Calculated properties

compound  space group  case  method  result  lab value
trigonal AgAuCu₂Sn₄  #156  -  PBE  density 8.725 g/cm³; mean distance to the nearest neighbour 2.688 Å; lattice constant a 4.303 Å; lattice constant c 10.76 Å; mean distance from the Ag site to its 8 nearest neighbours 2.878 Å  -
monoclinic Ta₂Mo₂SeTe₇  #6  -  r2SCAN+rVV10  density of states within about 0.4 eV of the Fermi level 0.419 states/eV per atom  -
cubic Mg₃ZnO₄  #221  -  GW (G0W0 from PBEsol)  calculated smallest direct gap 5.539 eV  -
zinc-blende indium arsenide  -  (001)-plane biaxial strain: -1%  PBE+D3(BJ)  volume 28.4 Å³/atom  unstrained InAs (F-43m): volume = 27.79 Å³/atom (diffraction)